{"compound": "GeSiO4", "space_group": "Cmmm", "system": "As substituting for O (next to 2 Ge and 1 Si), 1 in 32", "method": "r2SCAN+rVV10", "theoretical largest energy gap near the Fermi level [eV]": 1.422, "theoretical HOMO-LUMO gap [eV]": 1.422}
{"compound": "GdNbO4", "space_group": "C2/c", "system": "Ti substituting for Gd, 1 in 4", "observed": "GdNbO4 (C2/c): optical gap 4.93 eV (from a fit that allows for excitons, at an unstated temperature, by diffuse reflectance, on a powder)", "method": "r²SCAN", "theoretical largest energy gap near the Fermi level [eV]": 2.671, "theoretical HOMO-LUMO gap [eV]": 0.583}